{"formula": "LaRuSi₂", "sg": "No. 11", "xc": "r2SCAN", "shear modulus of elasticity [GPa]": 61, "Young's modulus E [GPa]": 158}
{"formula": "rock-salt TiN", "sg": "Fm-3m", "measured": "formation enthalpy = -334 kJ/mol, or -1.73 eV/atom", "xc": "r2SCAN", "formation energy [eV per atom]": -1.95}
{"formula": "SiTeS", "sg": "No. 14", "xc": "r2SCAN", "shear modulus of elasticity [GPa]": 5, "Young's modulus E [GPa]": 12}
{"formula": "CoIn₂O₄", "sg": "No. 227", "xc": "r2SCAN+U", "B0 [GPa]": 157}
{"formula": "Fe2Si", "sg": "P-3m1", "case": "(10-10) surface", "xc": "r2SCAN", "E_surf [J/m2]": 2.18}
{"formula": "Sc₃GeSe₂", "sg": "No. 71", "case": "(103) surface plane", "xc": "r2SCAN", "E_surf [J/m2]": 0.68}
{"formula": "Ca₂BiF", "sg": "No. 63", "xc": "r2SCAN+rVV10", "net spin moment [μB per atom]": 0.00}
{"formula": "CaNi₃Zn₂", "sg": "No. 191", "case": "(202̄1) surface plane, without spin polarization", "xc": "r2SCAN", "E_vac − EF [eV]": 3.82}
{"formula": "CoAlSi", "sg": "No. 62", "case": "(212) surface plane, without spin polarization", "xc": "r2SCAN", "E_vac − EF [eV]": 4.64}
{"formula": "Y₂VO₅", "sg": "No. 62", "xc": "HSE06", "Young's modulus E from the HSE06 hybrid functional [GPa]": 188, "shear modulus of elasticity [GPa]": 73.5, "HSE06 bulk modulus [GPa]": 141}
{"formula": "CaSi₇N₁₀", "sg": "No. 7", "xc": "diffusion Monte Carlo on cohesion (with LDA's fixed nodes, against r2SCAN)", "DMC correction to the cohesive energy [eV per atom]": 0.04}
{"formula": "Y₂Al₃Si₂", "sg": "No. 12", "measured": "volume = 19.11 Å³/atom (293 K, diffraction)", "xc": "the RPA on the volume (on r2SCAN's orbitals)", "V_RPA [Å3/atom]": 19.16}
{"formula": "Ca3BiO6", "sg": "R-3", "xc": "r2SCAN", "net spin moment [μB per atom]": 0.10}
{"formula": "ilmenite FeTiO3", "sg": "R-3", "measured": "volume = 10.53 Å³/atom (diffraction)", "xc": "HSE06", "V/N [Å3/atom]": 10.5}
{"formula": "SiAs₄Te₈", "sg": "No. 216", "xc": "a photovoltaic cell's simulation (drift-diffusion, with HSE06's gap and AMSET on r2SCAN's bands)", "power conversion efficiency under 450 nm laser illumination [%]": 3.83, "fill factor (FF) under a 450 nm laser [%]": 54, "Jsc/Pin (450 nm laser) [mA/W]": 363, "Voc under 450 nm laser irradiation [V]": 0.20}
{"formula": "EuCoGe₃", "sg": "No. 107", "xc": "r2SCAN", "formation energy [eV per atom]": -0.45}